First-principles data

[MS1] orthorhombic GaAl2PSb2 (Imm2, no. 44), (100) face, 4.2 Å thick film: computed band gap = 1.9 eV
[r²SCAN] triclinic CuV2O6 (P-1, no. 2) (remark: doubtful: it includes the strain energy of another functional's geometry): E_form = -2.1 eV per atom
[SevenNet-0 (machine-learned potential)] ikunolite (Bi4S3) (R-3m), Se substituting for S (6-fold site), 1 in 12 (remark: doubtful: it includes the strain energy of another functional's geometry): ΔE_sub = 0.0 eV
[SCAN+rVV10] monoclinic Sn2GeZnO4 (Pm, no. 6): average electron effective mass = 0.34 m_0
[r²SCAN] wurtzite-derived MnGeN2: a-axis lattice constant = 5.452 Å, lattice constant b = 6.609 Å, c lattice constant = 5.255 Å [measured: a = 5.497, b = 6.664, c = 5.251 Å (293 K, powder XRD, on the paper's own axes)]
[BEEF-vdW] tetragonal V5Pt4Pd (P4/mmm, no. 123), Au_{Pt} (site 2 of 2), 12.5% Au doping: D(E) averaged from about 0.4 eV below to about 0.4 eV above EF = 1.016 states/eV per atom
[LDA] Pt2Au, (0001) thin film, approximately 14 Å thick, {111} in cubic notation: D(E) averaged from about 0.2 eV below to about 0.2 eV above EF = 1.137 states/eV per atom
[r²SCAN] monoclinic Co2AsO4Cl (P21/m, no. 11), Mo_{As}, 1 out of 4: ΔE_sub = -1.9 eV
[r2SCAN+SOC] orthorhombic La3B2N4 (Immm, no. 71), (100) face, 3.6 Å thick film: D(E) averaged from about 0.2 eV below to about 0.2 eV above EF = 0.427 states/eV per atom
[rev-vdW-DF2] HfTaSSe3 (Pm), sheet, 2 layers (remark: doubtful): vacuum work function = 5.2 eV
[vdW-DF-C09] Ta3TiCu6Ga2 (Cm): D(E) averaged from about 0.4 eV below to about 0.4 eV above EF = 0.850 states/eV per atom
[GGA-PBEsol] Mg3Au2Zn4 (C2/m): computed band gap = 0.0 eV